DFT results

1. VMoN₂ (vanadium molybdenum nitride) [#187]: MACE-MPA-0 (machine-learned potential) (remark: without LO-TO splitting) maximum zone-center phonon frequency (no LO-TO splitting) 569 cm^-1
2. CuFeC₂O₆ [#148]: r2SCAN+rVV10 formation energy per atom -1.4 eV atom⁻¹
3. calcite-type GaBO3 [R-3c], +1% biaxial strain in the (10-10) plane: PBEsol volume 9 A^3/atom [measured: unstrained GaBO3 (R-3c): volume 8.53 Å³/atom (100 K, diffraction)]
4. MoS2, sheet: PBE a-axis lattice constant 3.185 angstrom, b-axis lattice constant 5.727 angstrom, nearest-neighbor distance averaged over all atoms 2.418 angstrom, geometric thickness (center to center of the outermost atoms) 3.464 angstrom